First-principles data

In₃Ga₂Sb₂As₃ (No. 160); SevenNet-0 (machine-learned potential) (remark: without LO-TO splitting); highest optical phonon frequency at Γ 201 cm-1
Y₃Ni₆Si₂ (No. 229), +1.2% [111] uniaxial strain; PBE (remark: doubtful); mean transverse strain ε_trans -0.276 %
Mg₆S₃Se₂Te (No. 123); SevenNet-l3i5 (machine-learned potential); VRH shear modulus G 35.74 GPa; Hill Young's modulus EH 90.51 GPa; elastic stiffness constant C11 114.4 GPa; elastic stiffness constant C12 40.28 GPa; elastic stiffness constant C13 40.19 GPa; elastic stiffness constant C33 110.4 GPa
layered perovskite Sr₂MoO₄; revPBE; density of states within about 0.2 eV of the Fermi energy 0.364 states/eV per atom
cubic HfO₂; PBEsol; transverse sound velocity vt of the polycrystalline aggregate 3.304 km/s; Debye temperature from elastic constants 501.6 K [measured: HfO2 (P21/c): Debye temperature = 484 K (polycrystal, from elastic constants, from sonic-resonance elastic moduli)]
HfSiO₄ (No. 65); GW (G₀W₀@PBE); calculated Eg^dir 3.764 eV
PbGe₄S₅ (No. 139); PET-OMat-S (machine-learned potential); lowest zone-centre optic mode frequency (negative when imaginary) -132.8 cm-1
Li₂MnO₂F (No. 9), (001)-plane biaxial strain: -1%; r2SCAN; largest on-site spin moment 3.327 Bohr magnetons
K₄CrPtF₁₂ (No. 166), ε_biax = +1.5% in the (0001) plane, all other strains zero; r2SCAN; net spin moment 0.1 μB/atom
InGa₃Al₂N₆ (No. 8), (001)-plane biaxial strain: +3%; PET-OMat-S (machine-learned potential); volume per atom 12 Å³/atom
Mg₂SnSiO₆ (No. 146), +3.6% [0001] uniaxial strain; MACE-MPA-0+D3(BJ) (machine-learned potential); strain-induced change in total energy 9.620 meV/atom; σ (uniaxial, tension positive) 8.169 GPa
WN (No. 12); vdW-DF-cx; calculated electronic band gap 0.0 eV